First-principles data

r2SCAN+D3(BJ) run on YInS3 (space group Cmc21) finished: density = 3.871 g/cm3, average nearest-neighbor distance = 2.505 Å, a = 4.028 Å, unit-cell parameter b = 19.59 Å, lattice parameter c = 6.520 Å, ⟨d_NN⟩ (Y site, 6-fold coordination) = 2.740 Å
DFT-PBEsol run on Co3Ni (space group No. 194), external pressure of 8 GPa finished: density = 9.756 g/cm3, average nearest-neighbor distance = 2.410 Å, shortest distance between nickel and a neighbouring atom = 2.417 Å
DFT-HSE06 run on Ba2ScBiHf2O9 (space group No. 65) finished: density = 8.137 g/cm3, average nearest-neighbor distance = 2.195 Å, a = 5.860 Å, unit-cell parameter b = 17.41 Å, lattice parameter c = 4.118 Å, ⟨d_NN⟩ (Hf site, 6-fold coordination) = 2.059 Å
DFT-r2SCAN run on Ba2Pd4AuBi3 (space group No. 115) finished: density = 9.922 g/cm3, average nearest-neighbor distance = 2.926 Å, a = 4.875 Å, lattice parameter c = 10.73 Å, mean first-shell distance at the Bi site = 2.767 Å
DFT-PBEsol run on La2NiO4 (space group Cmce) finished: density = 7.338 g/cm3, average nearest-neighbor distance = 2.136 Å, a = 5.301 Å, unit-cell parameter b = 12.77 Å, lattice parameter c = 5.356 Å, ⟨d_NN⟩ (Ni site, 4-fold coordination) = 1.885 Å; vs observed: a = 5.432, b = 12.488, c = 5.528 Å (diffraction, on the paper's own axes); La2NiO4 (Fmmm): density = 7.02 g/cm³ (powder, 298 K, from literature cell parameters, X-ray density)
DFT-r2SCAN run on W2MoCo2Si4 (space group No. 156) finished: density = 8.662 g/cm3, average nearest-neighbor distance = 2.383 Å, a = 3.910 Å, lattice parameter c = 10.05 Å, ⟨d_NN⟩ (Mo site, 8-fold coordination) = 2.532 Å
DFT-r2SCAN run on Rh2SiAs (space group Pmc21) finished: density = 8.714 g/cm3, average nearest-neighbor distance = 2.406 Å, a = 3.514 Å, unit-cell parameter b = 6.101 Å, lattice parameter c = 5.489 Å, ⟨d_NN⟩ (Si site, 6-fold coordination) = 2.487 Å
rVV10 run on ReSnS2Se2 (space group P-3m1) finished: density = 6.489 g/cm3, average nearest-neighbor distance = 2.593 Å, a = 3.669 Å, lattice parameter c = 11.57 Å, ⟨d_NN⟩ (Re site, 6-fold coordination) = 2.578 Å
DFT-r2SCAN run on CsBiH (space group No. 12) finished: density = 5.068 g/cm3, average nearest-neighbor distance = 2.273 Å, a = 13.66 Å, unit-cell parameter b = 6.112 Å, lattice parameter c = 5.383 Å, β angle of the conventional unit cell = 91.49 degrees
DFT-r2SCAN run on CoAu2Ni3Si6 (space group No. 99) finished: density = 8.466 g/cm3, average nearest-neighbor distance = 2.444 Å, a = 3.037 Å, lattice parameter c = 16.96 Å
DFT-r2SCAN run on V3InN (space group No. 221) finished: density = 7.239 g/cm3, average nearest-neighbor distance = 2.173 Å, a = 4.013 Å, ⟨d_NN⟩ (V site, 2-fold coordination) = 2.006 Å
HSE06+D3 run on BaAu2F12 (space group No. 115) finished: density = 4.726 g/cm3, average nearest-neighbor distance = 1.961 Å, a = 6.295 Å, lattice parameter c = 6.731 Å, ⟨d_NN⟩ (Ba site, 8-fold coordination) = 2.800 Å
DFT-r2SCAN run on Zr2TiCo3Cu6 (space group No. 63) finished: density = 8.427 g/cm3, average nearest-neighbor distance = 2.470 Å, a = 8.217 Å, unit-cell parameter b = 15.01 Å, lattice parameter c = 5.040 Å
DFT-r2SCAN run on Pd5Ni2Si2Ge2 (space group P3m1) finished: density = 8.651 g/cm3, average nearest-neighbor distance = 2.417 Å, a = 3.922 Å, lattice parameter c = 12.26 Å, mean first-shell distance at the Pd site = 2.804 Å
DFT-PBEsol run on europium diselenide (space group No. 71) finished: density = 6.676 g/cm3, average nearest-neighbor distance = 2.712 Å, a = 4.137 Å, unit-cell parameter b = 5.711 Å, lattice parameter c = 13.05 Å, shortest distance between europium and a neighbouring atom = 2.879 Å
DFT-r2SCAN run on Sr2ZrSnO6 (space group No. 225) finished: density = 5.789 g/cm3, average nearest-neighbor distance = 2.212 Å, a = 8.204 Å, ⟨d_NN⟩ (Sn site, 6-fold coordination) = 2.036 Å
r2SCAN+D3(BJ) run on C2N2Te3 (space group No. 62) finished: density = 4.037 g/cm3, average nearest-neighbor distance = 1.643 Å, a = 10.21 Å, unit-cell parameter b = 14.66 Å, lattice parameter c = 4.782 Å, mean first-shell distance at the Te site = 2.394 Å
DFT-PBEsol run on ZnPb2SnS4 (space group No. 12) finished: density = 6.659 g/cm3, average nearest-neighbor distance = 2.650 Å, a = 13.29 Å, unit-cell parameter b = 4.007 Å, lattice parameter c = 6.929 Å, β angle of the conventional unit cell = 100.8 degrees
DFT-r2SCAN run on CaV2Se4 (space group No. 12) finished: density = 4.767 g/cm3, average nearest-neighbor distance = 2.587 Å, a = 14.53 Å, unit-cell parameter b = 3.784 Å, lattice parameter c = 6.206 Å, β angle of the conventional unit cell = 110.8 degrees
DFT-PBEsol run on IrRu5 (space group Cmmm) finished: density = 14.32 g/cm3, average nearest-neighbor distance = 2.662 Å, a = 3.779 Å, unit-cell parameter b = 11.33 Å, lattice parameter c = 3.777 Å, ⟨d_NN⟩ (Ru site, 12-fold coordination) = 2.670 Å
DFT-r2SCAN run on MoW3Co8 (space group No. 115) finished: density = 12.58 g/cm3, average nearest-neighbor distance = 2.487 Å, a = 4.706 Å, lattice parameter c = 6.667 Å, ⟨d_NN⟩ (Mo site, 16-fold coordination) = 2.792 Å
DFT-r2SCAN run on HfZrNb2Ga2 (space group No. 129) finished: density = 8.845 g/cm3, average nearest-neighbor distance = 2.769 Å, a = 3.845 Å, lattice parameter c = 15.11 Å
DFT-r2SCAN run on C15 ZrZn2 (space group Fd-3m) finished: density = 7.447 g/cm3, average nearest-neighbor distance = 2.746 Å, a = 7.343 Å, ⟨d_NN⟩ (Zn site, 6-fold coordination) = 2.596 Å; vs observed: density = 7.16 g/cm³ (cubic), a = 7.396 Å (MgCu2 (C15) type, at 35 at.% Zr)
DFT-r2SCAN run on SrMg2Ag (space group No. 63) finished: density = 3.750 g/cm3, average nearest-neighbor distance = 2.963 Å, a = 4.469 Å, unit-cell parameter b = 11.40 Å, lattice parameter c = 8.488 Å, ⟨d_NN⟩ (Ag site, 9-fold coordination) = 3.023 Å